Cu2BaGeSe4 (P3121, trigonal) by HSE06 → calculated smallest direct band-gap energy Eg,dir 1.61 eV [observed: optical gap 1.91 eV (at an unstated temperature)]
NiAlGe (F-43m) by r²SCAN → K0 137 GPa
TiNbP3O12 (R3c, rhombohedral), neutral Va_O center, O-rich by HSE06 → formation energy 4.39 eV
Hf2Y2N3(20-1) surface (C2/m, monoclinic) by r²SCAN → surface energy σ 1.91 J m⁻²
PdAsP(100) surface (Pbcn, orthorhombic) by RPBE → E_ads(H) from RPBE -0.05 eV
MoAlS3 (R-3, rhombohedral) by r²SCAN → cell volume per atom 21.1 Å^3/atom
(AsH3)(As4S4) (P1) by r²SCAN → r2SCAN high-frequency relative permittivity 4.19
Zn4Cu4Ni (I4/mmm, tetragonal) by r²SCAN → magnetic moment 0.00 Bohr magnetons per atom